Simulation summary

Calculations on AlAsSiS (space group P3m1) with r2SCAN+D3(BJ) yield a volume of 22.4 Å³ per atom.
With GGA-PBEsol, we obtain for AgAl<sub>2</sub>Co<sub>4</sub>Cu (space group Cmmm) ((001) in-plane biaxial strain of +1.5%) a lowest optical phonon at the zone centre (negative if imaginary) of -39.82 cm⁻¹.
Calculations on AgC<sub>2</sub>N<sub>3</sub> (space group Cmcm) with HSE06+D3 yield a volume of 15.4 Å³ per atom. As measured, AgC2N3 (Pnma) has a volume of 14.53 Å³/atom (diffraction).
Calculations on Cs3RbNa2As2 (space group P3m1) with SG4 yield a shear modulus (Hill average) of 7.23 GPa, a Young's modulus (Hill average) of 17.88 GPa, an elastic constant C11 of 27.06 GPa, an elastic constant C12 of 9.77 GPa and an elastic constant C13 of 8.27 GPa.
With r2SCAN+D3(BJ), we obtain for BiSbAs2 (space group R3m) (+0.5% uniaxial strain along [1-100]) (remark: without LO-TO splitting) a highest zone-center phonon of 218 cm⁻¹.
Calculations on Cr<sub>3</sub>Ge (space group Pm-3n) ((001) in-plane biaxial strain of -2%) with MS2 yield a volume of 11.3 Å³ per atom.
With LDA (VWN), we obtain for Cu<sub>6</sub>PdZn (space group P4/mmm) a density of states within about 0.2 eV of the Fermi level of 0.301 states/eV per atom.
Calculations on 1T-SnSe2 (space group P-3m1) with QSGW yield a calculated band gap of 1.55 eV. Experimentally, it has a band gap of 1.0 eV (CdI2 type (C6), indirect).
With DFT-LDA, we obtain for BiH<sub>6</sub>Li (space group P312) a density of states within about 0.2 eV of the Fermi level of 0.133 states/eV per atom.
Calculations on OSSb<sub>2</sub>Te (space group C2/m) with r2SCAN+D3(BJ)-ATM yield a volume of 25.0 Å³ per atom.
Calculations on CuHf<sub>4</sub>N<sub>2</sub>Zn (space group P-6m2) with HISS+SOC yield a calculated band gap of 0.00 eV.
With GGA-PBEsol, we obtain for BaCa2PBi (space group P4mm) (remark: without LO-TO splitting) a highest zone-center phonon of 323 cm⁻¹.
Calculations on HfO<sub>8</sub>SiZr<sub>2</sub> (space group I-42m) (20 GPa) with CAM-B3LYP yield a calculated smallest direct gap of 9.700 eV.
Calculations on K2BaSrI6 (space group R3) (-1% biaxial strain in the (0001) plane) with r²SCAN yield an energy relative to the unstrained cell of 0.493 meV/atom and a mean in-plane stress, positive in tension of -0.157 GPa.
With DFT-LDA, we obtain for Y2IrRh (space group Fm-3m) a density of states within about 0.2 eV of the Fermi level of 0.437 states/eV per atom and a mean Fermi velocity of 4.591 10⁵ m/s.
With PBEsol+D3(BJ), we obtain for C<sub>3</sub>GePb<sub>3</sub>Sn (space group Cm) (remark: doubtful: it includes the strain energy of another functional's geometry) a formation energy of 1.13 eV per atom.